Calculated properties

Crystal, Space group, Case, Theory, Remark, Result, experiment
tetragonal O₄SiSn, P4̄2₁m, "(100)-oriented surface, film 6.8 angstroms in thickness", RPBE, -, ionisation energy 7.41 eV, -
dhcp palladium, P6₃/mmc, -, MEAM (force field), -, volume per atom 14.7 Å³/atom, Pd (Fm-3m): volume 14.71 Å³/atom (diffraction)
Al4Sb2AsP, P-42m, -, GW (G0W0@PBE), -, calculated band gap 1.20 eV, -
monoclinic FeNbSe₄, Cm, "2D sheet, 5-layer", r2SCAN+rVV10, doubtful, D(EF) 0.239 states/eV per atom, -
In2TeS, -, sheet, GGA-PBEsol, -, mixing energy relative to isostructural InS and InTe sheets 5.383 meV per atom, -
silicon-II, -, -, vdW-DF-cx, -, "near-Fermi-level density of states (DOS, window half-width ≈ 0.4 eV) 0.387 states/eV per atom", -
rock-salt HfN, Fm-3m, "(001) surface, 13.5 Å film", LDA, -, workfunction 2.64 eV, HfN (Fm-3m): work function 3.7 eV
monoclinic RhSi (rhodium silicide), P2₁/c, "(010)-oriented surface, film 4.6 angstroms in thickness", GGA-PBE, -, surface energy γ 1.62 J m-2, -
WTe2, -, sheet, GGA-PBEsol, -, calculated band gap 0.00 eV, -
CoRuSi₂, -, "(001) surface slab, about 9 Å thick, with nickel in place of the outermost ruthenium", GGA-PBEsol, -, mean NN distance 2.304 Å; thickness excluding van der Waals radii 7.299 Å; first-neighbor distance from a substitutional site to the film's host atoms 2.273 Å, -
orthorhombic HfTiO₄ (hafnium titanate), Pmma, "(100)-oriented surface, film 3.9 angstroms in thickness", GGA-PBE, -, ionisation energy 6.85 eV, -
monoclinic Al₄As₂PSb, Pm, -, GGA-PBEsol, doubtful: it includes the strain energy of another functional's geometry, ΔE_mix vs. Pmm2 Al₄As₃Sb and Pmm2 Al₄P₃Sb 3.968 meV per atom, -
monoclinic S₄VW, C2/m, "2D sheet, 4-layer", PBE+rVV10L, -, "near-Fermi-level density of states (DOS, window half-width ≈ 0.2 eV) 0.493 states/eV per atom", -
orthorhombic B₄GaLu, Cmmm, -, SevenNet-l3i5 (machine-learned potential), -, enthalpy of formation -0.34 eV per atom, -
orthorhombic Hf₃N₄Zr, Imm2, "(100)-oriented surface, film 6.2 angstroms in thickness", GGA-PBE, -, "near-Fermi-level density of states (DOS, window half-width ≈ 0.2 eV) 0.610 states/eV per atom", -
bcc potassium, -, "(110)-oriented surface, film 11.1 angstroms in thickness", r²SCAN, -, "near-Fermi-level density of states (DOS, window half-width ≈ 0.2 eV) 0.765 states/eV per atom", -